zinc-blende cadmium selenide (+1.6% biaxial strain parallel to (111)) was studied in PBEsol+D3(BJ), where its average electron effective mass equals 0.04 m₀. As measured, CdSe (F-43m) has an electron mass of 0.119 m_e (film, doped, 10.5 nm, 4.2 K, cyclotron resonance).